DFT results

formula, space group, system, theory, net magnetic moment μ [μ_B/atom], experiment
Co3Al2GeO8, Imm2, -0.75% uniaxial strain along [100], HSE06 hybrid DFT, 0.21, -
Eu3CdO4, Pm-3m, -, DFT (PBEsol), 2.57, -
VWS₂Se₂, P3m1, -, DFT-LDA, 0.02, -
stannite-type copper manganese tin sulfide, -, -0.75% isotropic strain within the (001) plane, DFT (PBEsol), 0.60, "unstrained Cu2MnSnS4 (I-42m): saturation moment per atom = 0.5875 μB (in a saturating field, 1.4 K, vibrating-sample magnetometry)"
CoAg, R-3m, -, rSCAN, 0.93, -
wolframite-type nickel(II) tungstate, -, -, r2SCAN meta-GGA, 0.33, -
Fe2Ni, I4/mmm, started as Fmmm, DFT (PBE), 1.94, -
HfVO₄, Pc, -, HSE06 hybrid DFT, 0.17, -
Co2Si, Pnma, spins ferromagnetic, DFT (PBE), 0.20, -
ZrMoTi₂O₈, C222, -, PW91, 0.16, -
Fe2V3NiO8, Cm, -, PBE+U, 0.07, -
AsFeO₃, R3m, -, DFT (PBE), 0.00, -
Hf₂ZrCrC₄, C2/m, -, r2SCAN meta-GGA, 0.24, -
CoSb₂Te₄, -, "2D sheet, +1.5% in-plane biaxial strain", DFT (PBEsol), 0.16, -
TiCrCo₄, F-43m, -2.25% isotropic strain within the (001) plane, DFT (PBE), 1.05, -
MnPtIn, P6₃/mmc, -, AM05, 1.32, -